{"formula": "LuBi3O6", "sg": "R-3", "xc": "HSE", "net magnetic moment μ [μB/atom]": 0.00}
{"formula": "Ag2HgSnTe2S2", "sg": "C2", "xc": "r²SCAN+rVV10", "theoretical density [g/cm3]": 6.25, "formation energy with respect to competing phases [meV/atom]": 69, "energy of cohesion [eV atom⁻¹]": 2.91}
{"formula": "tetragonal GeS2", "sg": "I-42d", "case": "(110) surface", "xc": "r²SCAN+rVV10", "ionization potential (IP) [eV]": 6.19}
{"formula": "TaNb4C4", "sg": "I4/m", "case": "interstitial F (F(i))", "xc": "r²SCAN", "remark": "with one C atom pushed out of its site, with the framework broken", "binding energy for single-F insertion [eV]": 2.27}
{"formula": "monoclinic ZrO2", "sg": "P21/c", "case": "(11-1) surface", "xc": "r²SCAN", "ionization potential (IP) [eV]": 6.83}
{"formula": "Mg3ZnO4", "sg": "Pm-3m", "case": "(210) surface", "xc": "r²SCAN", "surface energy per unit area [J/m²]": 1.69}
{"formula": "HfNb2C2", "sg": "Immm", "case": "dilute solid solution of germanium", "xc": "r²SCAN", "solution energy of Ge on the C site [eV]": 2.38, "C-site substitutional solution enthalpy of Ge at solute saturation [eV]": 3.77, "volume change per Ge atom substituting for C [Å^3]": 14.2}
{"formula": "Cs3IO5", "sg": "P4/nmm", "case": "(101) slab", "xc": "r²SCAN", "surface energy per unit area [J/m²]": 0.25}
{"formula": "Sr2CuF6", "sg": "Cmce", "case": "(510) slab", "xc": "HSE06, as a correction to r²SCAN+rVV10", "ionisation energy calculated with HSE06 [eV]": 7.78, "hybrid-functional (HSE06) electron affinity at the most stable facet [eV]": 3.27}
{"formula": "Co28Al", "sg": "I-43m", "case": "interstitial Ne (Ne(i))", "xc": "r²SCAN", "binding energy for single-Ne insertion [eV]": -7.44, "relaxation volume of one Ne interstitial [Å^3]": 17.1, "change in total cell magnetisation on addition of one neon atom [Bohr magnetons]": 0.37}
{"formula": "Sc3TlB", "sg": "Pm-3m", "xc": "r²SCAN+rVV10", "mean atomic volume [Å³/atom]": 20.2, "measured": "volume 18.47 Å³/atom (diffraction)"}
{"formula": "Ga7BN8", "sg": "Cm", "xc": "HSE", "calculated band gap with SOC [eV]": 3.43}
{"formula": "Al2BiP", "sg": "P-4m2", "xc": "r²SCAN", "shear modulus of elasticity [GPa]": 36, "Young's modulus E [GPa]": 91}
{"formula": "Ag2CdGeTe2Se2", "sg": "C2", "xc": "r²SCAN+rVV10", "bulk modulus B [GPa]": 43}
{"formula": "Cs3La3HgCd2Se9", "sg": "Cmcm", "xc": "r²SCAN+rVV10", "mean atomic volume [Å³/atom]": 33.4}
{"formula": "Zr5Ga6", "sg": "Cmmm", "xc": "r²SCAN", "theoretical density [g/cm3]": 6.99, "formation energy with respect to competing phases [meV/atom]": 22, "energy of cohesion [eV atom⁻¹]": 4.82, "DOS at the Fermi level [per eV per atom]": 0.51}
{"formula": "In2HfS3", "sg": "P2_1/m", "xc": "HSE", "calculated band gap [eV]": 0.13}
{"formula": "K2S5", "sg": "P212121", "xc": "r²SCAN+rVV10", "heat of formation [eV atom⁻¹]": -0.72, "measured": "formation enthalpy -469 kJ/mol (powder, 298.15 K, National Bureau of Standards selected value from evaluated thermochemical measurements)"}
{"formula": "Sc2ZnN", "sg": "Cmcm", "xc": "r²SCAN", "theoretical density [g/cm3]": 4.67, "formation energy with respect to competing phases [meV/atom]": 56, "energy of cohesion [eV atom⁻¹]": 4.81, "DOS at the Fermi level [per eV per atom]": 0.44}
{"formula": "Ga3O3(PO4)", "sg": "R3m", "case": "(01-11) surface", "xc": "r²SCAN", "surface energy per unit area [J/m²]": 1.47}
{"formula": "Sr2CdWO6", "sg": "P2_1/c", "case": "neutral O-site vacancy (V(O))", "xc": "r²SCAN", "change in net magnetic moment per vacancy [Bohr magnetons]": 0.00}
{"formula": "CuMgVO4", "sg": "Cmcm", "xc": "an optimally tuned hybrid with spin-orbit coupling", "calculated band gap [eV]": 3.10}
{"formula": "Y9In3N2", "sg": "P-3m1", "xc": "r²SCAN+rVV10", "theoretical density [g/cm3]": 5.78, "formation energy with respect to competing phases [meV/atom]": 42, "energy of cohesion [eV atom⁻¹]": 4.98, "DOS at the Fermi level [per eV per atom]": 0.63}
{"formula": "ordered In0.4375Ga1.5625O3", "sg": "Cm", "case": "no spin", "xc": "B3LYP", "calculated band gap [eV]": 3.51}
{"formula": "Ta5Al3C", "sg": "P6_3/mcm", "case": "interstitial C (C(i))", "xc": "r²SCAN", "binding energy for single-C insertion [eV]": -1.26, "relaxation volume of one C interstitial [Å^3]": 6.3, "change in total cell magnetisation on addition of one carbon atom [Bohr magnetons]": 0.00}
{"formula": "PbSb2Te4", "sg": "R-3m", "xc": "HSE06+D3", "calculated band gap [eV]": 0.41}
{"formula": "YPd2Si2", "sg": "I4/mmm", "case": "interstitial H (H(i))", "xc": "GGA-PBEsol", "binding energy for single-H insertion [eV]": -0.32, "relaxation volume of one H interstitial [Å^3]": 1.9, "change in total cell magnetisation on addition of one hydrogen atom [Bohr magnetons]": 0.00}
{"formula": "ZnSnSbP", "sg": "Cc", "xc": "r²SCAN+rVV10", "theoretical density [g/cm3]": 5.31, "formation energy with respect to competing phases [meV/atom]": 24, "energy of cohesion [eV atom⁻¹]": 3.02}
{"formula": "Au5Sn4", "sg": "C2/m", "case": "no spin", "xc": "r²SCAN+rVV10", "calculated band gap [eV]": 0.00}
{"formula": "In2Se5", "sg": "C2/m", "xc": "HSE", "calculated direct band gap [eV]": 1.77, "calculated band gap with SOC [eV]": 1.51}
{"formula": "Ag3SbS4", "sg": "Pmn21", "xc": "HSE", "calculated band gap [eV]": 1.33}
{"formula": "Ta3Os2", "sg": "Cmm2", "case": "(110) slab", "xc": "r²SCAN", "surface energy per unit area [J/m²]": 3.13}